According to PBE+D3(BJ), Sn4S6SeTe in P3m1, no. 156 has a DOS within ~0.4 eV of E_F of 0.371 states/eV per atom.
According to PBE, scandium fluoride (ScF3) in R-3c, no. 167 has a theoretical density of 2.516 g cm⁻³, a nearest-neighbor distance averaged over all atoms of 2.036 angstrom, an a-axis length of 5.750 angstrom, a unit-cell parameter c of 14.10 angstrom and an average distance from the Sc site to its 6 nearest neighbors of 2.036 angstrom. When it is measured, the density is 2.62 g/cm³.
According to PBEsol, nickel niobate (NiNb2O6) in P-1, no. 2 (constrained to the NiV2O6 lattice) has a theoretical band gap of 0.52 eV. Measurements on unstrained NiNb2O6 (columbite-type orthorhombic, Pbcn) find a band gap of 2.2 eV.
At the PBEsol level, Mn2PCl in P3m1, no. 156 (magnetic moments reversed on every other (11-20) plane) shows a DOS within ~0.2 eV of E_F of 0.598 states/eV per atom, a highest spin magnetic moment among all atomic sites of 3.286 μB and a ΔE vs. FM start of -121.6 meV per Mn atom.
According to PBEsol, CdHgTe2 in P-4m2, no. 115 has a mean atomic volume of 34.6 A^3/atom.
According to r2SCAN, AuIn4 in Ccce, no. 68 (biaxial ε_∥ = +1%, (010) plane) (remark: doubtful) has an energy relative to the unstrained structure of 1.051 meV atom⁻¹.
At the PBEsol level, Fe2PtCo in Pmmm, no. 47 shows a mean atomic volume of 12.2 A^3/atom.
According to PET-OMat-S (machine-learned potential), FeCoB2 in Amm2 has a mean atomic volume of 7.9 A^3/atom.
According to PBEsol, VSnO4 in Cmmm (+1.2% shear strain between [100] and [001]) has a total magnetic moment per atom of 0.17 μB/atom.
At the PBE level, Ba2BiSbS6 in Fm-3m shows a DOS within ~0.2 eV of E_F of 0.308 states/eV per atom.
According to vdW-DF, Re2SSeTe2 in P3m1, no. 156 has a theoretical band gap of 0.00 eV.
At the r2SCAN+rVV10 level, LiCrSi2O6 in C2/c, no. 15 (magnetic ordering: ferromagnetic) shows a ΔH_f of -2.84 eV atom⁻¹.
According to r2SCAN, In2GaAl3N6 in P3m1, no. 156 has a softest optical mode frequency at q = 0 (negative if unstable) of 59.34 cm-1, a relative permittivity ε_r (electronic contribution, averaged over directions) of 5.385 and a directionally averaged long-wavelength refractive index of 2.320.
At the LDA level, Li2Mg3F8 in R-3m, no. 166 shows a theoretical minimum direct band gap of 6.873 eV.
According to LDA, akimotoite (magnesium metasilicate) has a mean atomic volume of 8.6 A^3/atom. In experiments on MgSiO3 (R-3), the volume is 8.75 Å³/atom (diffraction).
According to r2SCAN, a sheet of ZrSn3S8 has an a-axis length of 3.670 angstrom, a lattice parameter b of 12.79 angstrom, a nearest-neighbor distance averaged over all atoms of 2.566 angstrom and a thickness between the outermost atoms of 2.980 angstrom.
According to PBE, Fe3Pt6Ni2Ag in C2/m, no. 12 (biaxial ε_∥ = +2.4%, (010) plane) has a total magnetic moment per atom of 1.12 μB/atom.
At the optB88-vdW level, In3GaTe4 in I422, no. 97 ([001] axis strained by -2.4%, remaining dimensions unchanged) shows an energy relative to the unstrained structure of 3.525 meV atom⁻¹ and a σ_uniaxial (tensile > 0) of -1.453 GPa.
At the PBEsol level, AlB2-type ScB2 in P6/mmm (+2% uniaxial strain along [11-20]) shows a softest optical mode frequency at q = 0 (negative if unstable) of 418.7 cm-1.
At the PBEsol level, PtPdSi2 in Pmc21, no. 26 (-2% [001] uniaxial strain) shows a mean atomic volume of 14.7 A^3/atom.
At the PBE+D3 level, GeSiCSn in Pmm2, no. 25 (at 8 GPa) shows a mean atomic volume of 17.0 A^3/atom.
At the SevenNet-0 (machine-learned potential) level, Pb2TiTaO6 in P4/mmm, no. 123 (remark: without LO-TO splitting) shows a highest phonon wavenumber at q = 0 (without LO–TO splitting) of 556 cm-1.
At the PBE level, Cs2FBr in Fm-3m (remark: doubtful: it includes the strain energy of another functional's geometry) shows a ΔH_f of -2.08 eV atom⁻¹.
According to vdW-DF-C09, beta-H2NiO2 (biaxial ε_∥ = +1.5%, (0001) plane) has a total magnetic moment per atom of 0.40 μB/atom.